Calculated properties

Calculations on W3MoO12 (Pmm2) (-1.6% biaxial strain in the (001) plane) with GGA-PBEsol yield a d_max from W to its first coordination shell of 1.877 Å and an out-of-plane strain normal to (001) of 1.830 %.
With GGA-PBE, we obtain for B6Ba (Pm-3m) a mean atomic volume of 11.1 Å³/atom. Measurements on B6Ba (Pm-3m) find a volume of 11.11 Å³/atom (diffraction).